compound & symmetry & system & observed & theory & remark & result \\
\hline
CO on pristine rutile-type TiO$_2$(110) & - & intact molecule, surface coverage 0.87 nm^-2 & - & RPBE-D3//r2SCAN+rVV10 & depends on the slab's thickness & E$_{ads}$ (negative for stable adsorption) -0.40 eV \\
α-cristobalite SiO$_2$ (101) with silanol number α$_{OH}$ = 4.9 nm⁻² (single silanols) & - & Ga atom (in CH4GaO; bonded to O and C, and to 2 O of the surface) of the adsorbed product of the step O-GaMe2* + H2O → O-GaMe(OH)* + CH4 (earlier: GaMe3 binds at O-H and loses Me as CH4), adsorbed at an areal density of 0.61/nm² & - & r2SCAN+rVV10 & the product may have lower forms & interatomic distance between bonded Ga and O atoms 1.82 Å; interatomic distance between bonded Ga and C atoms 1.93 Å; shortest adsorbate–surface Ga–O distance 1.81 Å; largest Ga(adsorbate)–O(surface) bond distance 2.16 Å; vertical distance above the highest heavy atom of the adsorbate-free surface 1.0 Å \\
gas-phase reaction SbH2(OiPr) → SbH2(OH) + propene & - & - & - & CCSD(T)//PBE0-D3(BJ) & not checked against measurements & heat of reaction at 298 K (ΔH, negative if exothermic) 64.0 kJ/mol \\
gaseous GeBrI & - & name: bromoiodogermylene & - & ωB97M-V//ωB97X-D3(BJ) & - & Ge 4p component of the MO hosting the attached electron after geometry relaxation of the anion 83 %; I 5p component of the MO hosting the attached electron after geometry relaxation of the anion 8 %; Br 4p component of the MO hosting the attached electron after geometry relaxation of the anion 7 %; r$_{rms}$ of the extra electron's orbital in the relaxed anion 2.0 Å \\
crystalline InGaZnO$_4$ (R3m) at a substitutional Ge doping level of 3.1×10²¹/cm³ (Ga-site fraction 25%) & - & ordered uncharged dopants in a crystal with separate gallium and zinc layers, r2SCAN-optimized lattice of the undoped material, spin-orbit effects ignored & - & r2SCAN & the same calculation in HSE06 missed its lab check & optical bandgap increase with E$_F$ raised rigidly in the undoped host bands to give the same electron count 1.984 eV; optical effective mass m*$_{opt}$ from rigidly filling the undoped host's conduction band with as many electrons 0.659 m_e; unscreened free-carrier plasma energy from rigid filling of the undoped host's conduction bands to the same electron concentration 2.53 eV \\
beta-Mo$_2$N & - & - & - & TASK & not checked against measurements; the lattice has imaginary phonons at 295 K in one or more functionals & ballistic conductance per unit area across the (001) plane 0.845 ×10¹⁵ S/m²; ballistic conductance per unit area across the (100) plane 0.924 ×10¹⁵ S/m²; ballistic conductance per unit area across the (110) plane 0.915 ×10¹⁵ S/m²; ballistic conductance per unit area across the (101) plane 0.917 ×10¹⁵ S/m²; ballistic conductance per unit area across the (111) plane 0.919 ×10¹⁵ S/m²; orientation-averaged ballistic conductance per unit area 0.909 ×10¹⁵ S/m² \\
Si in place of Hf in a stack of (001) monoclinic HfO$_2$ between (001) Ti$_3$AlC electrodes & - & site 2.9 Å from the electrode's outer plane (interface 1), 6 O neighbours, 7.5×10¹³ /cm² & - & HSE06 & one site in one model; run without spin & number of electrons the electrode gains from the defect, from Bader analysis 0.10; Q$_{Bader}$(Si) 3.29 e \\
the aqueous cleavage of the Ga-O bond of [Ga(OH)3-OSi(OH)3]⁻ (a cluster model of a silicate of Ga) by HF2⁻ & - & 3 further explicit waters, etchant at 1 mol/L, a path on which the metal first binds the new group & - & ωB97M-V/SMD//B3LYP-D4 & this method missed its lab check; continuum solvation is poor at so high a charge; includes the metal's uptake of water; the metal may hold too few waters; forms with a further bridge, which can be much lower, were left out & free energy of the pre-reaction complex with respect to the isolated reactants at 25 °C -1.1 kJ/mol; first transition-state free energy with respect to infinitely separated reactants (gallium–fluorine bond formation and hydrogen transfer, 25 °C) 18.7 kJ/mol; G$_{rel}$ of the 1st intermediate (intact bond, new metal-bound group other than H2O, T = 25 °C, referenced to separated reactants) -9.1 kJ/mol; ΔG(separated reactants → transition state 2) for forming the Ga–F bond at 25 °C 2.1 kJ/mol; Gibbs energy of the 2nd intermediate with respect to the infinitely separated reactants at 25 °C (bond retained, new group other than water coordinated to the metal) -8.7 kJ/mol; free energy at 25 °C of the third activated complex (cleavage of the Ga-O bond) with the separated reactants taken as zero 33.6 kJ/mol \\
amorphous indium gallium zinc oxide with an atomic ratio of In:Ga:Zn = 3:1:2 & - & O atom (bonded to 2 In, 1 Ga and 1 Zn; 2.52 Å from the defect) at an O vacancy holding two H (charge +2; as one H on metal and a hydroxyl; the missing O was bonded to 2 In, 1 Ga and 1 Zn; nearest metals In at 2.0 Å, In at 2.2 Å, Ga at 2.2 Å, Zn at 2.9 Å and Ga at 3.4 Å) & - & r2SCAN & not checked against measurements; a learned potential made the glass; without the cell's charged background, about 0.2 eV higher per unit of positive charge; with the core hole its sign may differ & initial-state O 1s core-level binding energy shift relative to the O average in the defect-free film 0.66 eV; ΔE$_B$(O 1s, initial state) with respect to the same site in the defect-free cell 0.31 eV \\
V_Ge near the SiO$_2$/Si$_{0.75}$Ge$_{0.25}$(001) interface with Si$_{0.75}$Ge$_{0.25}$ coherently strained to Si & - & d$_{int}$ = 7.7 Å in Si$_{0.75}$Ge$_{0.25}$ (interface #1), 1NN shell: 1 Ge, 3 Si & - & r2SCAN & one site in one model; the same calculation in HSE06 missed its lab check & effective correlation energy U for defect charge q = +1 0.41 eV \\
wurtzite AlN alloyed with Mg and Ta at 25% and 12.5% of the cation sites, respectively & - & (0001) thin film under -3% biaxial strain, one quasirandom Al$_{30}$Mg$_{12}$Ta$_6$N$_{48}$ supercell & - & HSE06 on r2SCAN+rVV10 geometries & this method missed its lab check & theoretical energy gap (counting any defect levels) 2.55 eV \\
LiMg2Ga & Fm-3m & - & a = 6.569 Å (diffraction) & RPBE & - & a-axis lattice constant 6.761 Å \\
tetragonal W$_5$Si$_3$ & I4/mcm, No. 140 & off-center O on the Si site, Wyckoff position 4a of Si & - & PBEsol + defect scattering theory & not checked against measurements; spin-orbit coupling would change it & direction-averaged residual resistivity per atomic percent in the dilute limit 41.1 μΩ cm per at.% \\
H-saturated 4H-SiC(0001) with single-bilayer steps & - & reaction NH2(g) + H* → NH3(g) (abstraction by a radical) at a surface C atom at a step's edge, periodic surface cell, 2.62 nm² & - & ωB97M-V//r2SCAN+rVV10 with a CCSD(T) cluster correction & r2SCAN+rVV10 missed its lab check on barriers & surface reaction barrier from the adsorbed reactant, E$_{act}$ 0.51 eV; TS energy vs. separated reactants 0.28 eV; E$_b$,rev referenced to the adsorbed products 0.83 eV; overall barrier height, largest energy difference between any state and a later, higher one, counting desorption 0.51 eV \\
Σ5 (110)/(7-10)[001] asymmetric tilt grain boundary in bcc Ta & - & - & - & r2SCAN + Landauer transport & this method missed its lab check; may depend on the cell's size & resistance-area product 0.831 fΩ m²; average electron reflection coefficient, incident from the (110) grain 58.4 %; average electron reflection coefficient, incident from the (7$\bar{1}$0) grain 59.9 %; area-normalized Landauer conductance 0.7118 ×10¹⁵ S/m² \\
amorphous InGaZnO4 & - & Ga atom (neighbours O at 1.85, 1.85 and 1.88 Å; nearest metal Zn at 2.69 Å; 1.95 Å from the defect) with the most spin in its sphere at an O vacancy (charge +1; the missing O was bonded to 1 In, 1 Ga and 1 Zn; nearest metals Zn at 1.9 Å, Ga at 2.0 Å, In at 2.6 Å, Ga at 2.6 Å and In at 2.9 Å) & - & HSE06 on r2SCAN geometries & a learned potential made the glass; it may ionize in a larger cell; this form is never the stable one in HSE06 & s contribution to the local spin moment in the PAW sphere 0.111 electrons; on-site p spin magnetisation within the PAW radius 0.118 electrons; n$_d$↑ − n$_d$↓ in the atom's PAW sphere 0.010 electrons \\
decomposition C$_2$H$_4$* → CH$_2$CH* + H* over MnP-structured RhSi (011), Si termination, axes b < a < c & - & - & - & harmonic transition-state theory on r2SCAN+rVV10//rev-vdW-DF2 & the same calculation in rev-vdW-DF2 missed its lab check on barriers & log₁₀ of the forward rate constant k$_f$ (s⁻¹) at 200 °C 4.8; log₁₀ of the forward rate constant k$_f$ (s⁻¹) at 300 °C 6.2; log₁₀ of the forward rate constant k$_f$ (s⁻¹) at 400 °C 7.2; log10 of the reverse rate coefficient in s⁻¹ per surface site at 300 °C, for unit coverages of the reacting species 7.2; reactive sticking coefficient at 300 °C (log10) -1.0 \\
L10 PdCd & - & at the r2SCAN equilibrium geometry & - & PBEsol + Boltzmann transport with a constant mean free path & not checked against measurements & orbital contribution to the transverse MR ratio (3-axis avg., B·λ = 100 T·nm) 0.83 %; orbital contribution to the transverse MR ratio (3-axis avg., B·λ = 1000 T·nm) 21 %; orbital contribution to the longitudinal magnetoresistance at Bλ = 100 T nm, averaged over x, y and z 0.14 %; orbital contribution to the longitudinal magnetoresistance at Bλ = 1000 T nm, averaged over x, y and z 3.0 % \\
a-Al$_2$O$_3$ functionalized with OH at 7.2 groups/nm² & - & surface Al atom (bonded to 5 O, and to O of the adsorbate; 2.0 Å below the adsorbate-free surface's top heavy atom) beside intact adsorbed HCHO, adsorbed at an areal density of 0.90/nm² & - & r2SCAN ΔSCF on r2SCAN+rVV10 geometries & one small patch, and a learned potential made the glass; the surface is metastable, as it has a lower form; its calibration, in a metal, may not carry over; at best metastable, as a reacted form is lower & Al 2p3/2 BE (vs. E$_{vac}$ of the adsorbate-free surface, one-point calibration to experiment) 79.93 eV \\
Si(100) (2×1) reconstructed surface with every dimer atom capped by one Cl & - & reaction Cl* + SiH4 → H* + SiH3Cl, simulation cell cross-section 1.18 nm² & - & r2SCAN+rVV10 & not checked against measurements & net reaction energy with reactants and products at infinite separation -0.01 eV \\
clean c-TaN(100) substrate, distorted, after SiHCl$_3$ adsorption & - & intact molecule, surface coverage 0.65 nm^-2 & - & r2SCAN+rVV10 & partly dissociated, with a bond stretched by over 18%; the thin slab distorts; the surface is metastable, as it has a lower form; at best metastable, as a reacted form is lower in r2SCAN+rVV10 & length of the shortest adsorbate-to-surface Si-Ta bond 2.72 Å; length of the shortest adsorbate-to-surface Cl-Ta bond 2.52 Å; largest Δr(Si–Cl) upon adsorption 0.421 Å; largest Δr(Si–H) upon adsorption 0.022 Å \\
1,2,4-triazole adsorbed on bare α-MoO3(010) & - & intact molecule, surface coverage 0.77 nm^-2 & - & rev-vdW-DF2//r2SCAN+rVV10 & - & E$_{ads}$ (negative for stable adsorption) -0.30 eV \\
amorphous In-Ga-Zn oxide (In:Ga:Zn = 2:2:1) & - & H atom (of a hydroxyl; nearest O at 0.983 and 1.81 Å; its O has Zn at 1.98 Å (which has 4 O), In at 2.16 Å (5 O)) at interstitial H (charge -1; as a hydroxyl; nearest metals In at 2.5 Å, Zn at 2.5 Å, In at 2.9 Å, Zn at 3.0 Å and In at 3.2 Å) & - & LAK on r2SCAN geometries & such values missed their lab check, which had only other elements; a learned potential made the glass; metals trap two of the electrons, and in HSE06 such forms are almost never as stable as charge +1; includes a lasting rearrangement of the glass & ²H quadrupole coupling constant C_Q 0.242 MHz; EFG tensor asymmetry 0.06 \\
surface step CH$_3$C(O)O* + O* → CH$_2$C(O)O* + OH* on the (211) face of iridium & - & - & - & r2SCAN+rVV10//rev-vdW-DF2 & not checked against measurements & reaction energy relative to isolated adsorbed species, without coadsorbate interactions 0.46 eV \\
the asymmetric 46.4° grain boundary (12 -11 5)/(16 -3 -5) (Σ29) in CsCl-type NiAl & - & - & - & PBEsol & not checked against measurements & grain boundary energy 1.2 J m-2 \\
Al(CH$_3$)BrCl* decomposition to AlBrCl* + CH$_3$* on an Al-terminated γ-TiAl(110) slab & - & - & - & rev-vdW-DF2 & this method missed its lab check & barrier height from the adsorbed reactant to the transition state 0.34 eV; apparent activation barrier, referenced to the gas-phase reactant -1.42 eV \\
wurtzite GaN alloyed with Be and Si at 12.5% and 12.5% of the cation sites, respectively & - & fully relaxed, single Ga$_{36}$Be$_6$Si$_6$N$_{48}$ SQS & - & HSE06 & the same calculation in r2SCAN+rVV10 missed its lab check & basal-plane high-frequency permittivity ε$_∞$,11, 3 ∥ c 4.92; ε$_∞$ parallel to c 5.08 \\
O adatom on free-standing penta-PdS$_2$ monolayer & - & - & - & rev-vdW-DF2 & not checked against measurements & binding energy of the free neutral atom to the sheet (positive if bound) 4.15 eV \\
cleavage of the Si–N bond of the silicon nitride cluster model Si(OH)$_3$-NHSiF$_3$ by HF in aqueous solution & - & 3 added explicit waters, c(etchant) = 1 mol/L, along the associative path & - & PBE0-D3(BJ)/SMD//B3LYP-D4 & this method missed its lab check; the change with temperature is unreliable; ωB97M-V's Si-N barriers are far below those from measured etch rates & common logarithm of the transition-state theory (TST) rate per bond per second in 1 molar etchant at 80 °C 2.5 \\
gaseous SiH2(NMe3) & - & name: dihydrido(trimethylamine)silicon & - & ωB97M-V//ωB97X-D3(BJ) & not checked against measurements; the ion is at best metastable; a dipole-bound anion wouldn't show in this basis & AEA (anion consists of loosely bound fragments) -0.21 eV \\
HfZrO4 & P-1 & W on Zr's site, an ordered alloy & - & G0W0 from r2SCAN + r2SCAN relaxation energies & spin-orbit coupling matters here, and is left out; less sure for a partly filled d or f shell; a charge may not be stable; the carriers may be the host's own; the host's gap may be too narrow; not converged with the cell's size; not checked against measurements & trap level E$_t$ − E$_v$ (-1/-2) 5.60 eV \\
Rh-for-Pt substitution in a freestanding 1T-phase PtSe$_2$ monolayer & - & - & - & HSE06 & a hybrid suits the metal reservoir poorly; not checked against measurements & formation energy when neutral (from fcc Rh and fcc Pt) 0.54 eV \\